{"compound": "kesterite Cu2S4SnZn", "method": "PBE+D3", "calculated band gap [eV]": 0.2}
{"compound": "Bi2Se3", "system": "two-dimensional (2D) nanosheet, bilayer, one layer rotated by 180°, Se directly above Se", "method": "HSE", "calculated band gap [eV]": 1.2}
{"compound": "ZrNbCN", "space_group": "P4/mmm", "system": "1 + 1 superlattice", "method": "GGA-PBE", "calculated band gap [eV]": 0.0}
{"compound": "Ga3As2Bi", "space_group": "I-4m2", "method": "HSE", "calculated band gap [eV]": 0.0}
{"compound": "CrNi2Sb2Ti", "space_group": "R3m, #160", "method": "r²SCAN", "calculated band gap [eV]": 0.0}
{"compound": "BrIP2Ti4", "space_group": "P-6m2, #187", "system": "m/n superlattice, m = 1, n = 1", "method": "PW91", "calculated band gap [eV]": 0.0}
{"compound": "GaLaO3", "space_group": "Pm-3m, #221", "method": "HSE06@PBE", "calculated band gap [eV]": 5.1, "measured": "GaLaO3 (orthorhombic perovskite, Pnma): band gap = 4.4 eV"}
{"compound": "In3Ga3P5As", "space_group": "Cm", "system": "1 + 1 superlattice", "method": "r2SCAN0", "calculated band gap [eV]": 2.4}
{"compound": "fcc Ir", "method": "GGA-PBE", "calculated band gap [eV]": 0.0, "measured": "band gap = 0 eV (fcc, a metal, no gap)"}
{"compound": "MgS3Si", "space_group": "Cc, #9", "method": "GGA-PBE", "calculated band gap [eV]": 2.8}
{"compound": "CoIr", "space_group": "P-6m2", "system": "1 + 1 superlattice", "method": "GGA-PBE", "remark": "not the ground state", "calculated band gap [eV]": 0.0}
{"compound": "Ni2SSe", "space_group": "P-3m1, #164", "system": "m/n superlattice, m = 2, n = 2", "method": "GGA-PBE", "calculated band gap [eV]": 0.0}
{"compound": "Y2Te2Se", "system": "sheet, two layers, turned 180°, Te over Y", "method": "HSE", "calculated band gap [eV]": 1.3}
{"compound": "InSe", "system": "two-dimensional (2D) nanosheet, bilayer, one layer rotated by 180°, Se directly above Se", "method": "HSE", "calculated band gap [eV]": 2.0}
{"compound": "Br2Cd", "system": "two-dimensional (2D) nanosheet, bilayer, parallel stacking, Br over Cd", "method": "DFT-LDA", "calculated band gap [eV]": 3.0}
{"compound": "Bi2SeTe2", "system": "two-dimensional (2D) nanosheet", "method": "PBE+D3", "calculated band gap [eV]": 1.0}
{"compound": "HfZrTi2Ge4", "space_group": "Pmm2", "system": "2 + 2 superlattice", "method": "GGA-PBE", "calculated band gap [eV]": 0.0}
{"compound": "SnGe3TeSe2S", "space_group": "Pm", "system": "1 + 1 superlattice", "method": "rev-vdW-DF2", "calculated band gap [eV]": 0.6}
{"compound": "CuAu-ordered AsGa2P", "method": "GW (G0W0@PBE)", "calculated band gap [eV]": 1.7, "measured": "AsGa2P (alloy, F-43m): band gap = 2.0 eV (300 K)"}
{"compound": "NbO8TaY2", "space_group": "P-4m2, #115", "system": "m/n superlattice, m = 2, n = 2", "method": "GGA-PBEsol", "calculated band gap [eV]": 1.9}
{"compound": "Al2SSe", "system": "two-dimensional (2D) nanosheet", "method": "HSE", "calculated band gap [eV]": 2.9}
{"compound": "MoS4W", "space_group": "P-6m2, #187", "method": "GFN1-xTB (tight binding)", "remark": "doubtful: it relaxed to a cell whose proportions differ from the given one's by over 8%", "calculated band gap [eV]": 0.9, "measured": "MoS4W (alloy, P63/mmc): band gap = 1.4 eV (photoluminescence at ambient conditions)"}
{"compound": "orthorhombic SiS2", "space_group": "Ibam", "method": "HSE06@PBE", "calculated band gap [eV]": 3.8}
{"compound": "AsB2Sb", "space_group": "R3m, #160", "method": "PW91", "calculated band gap [eV]": 0.7}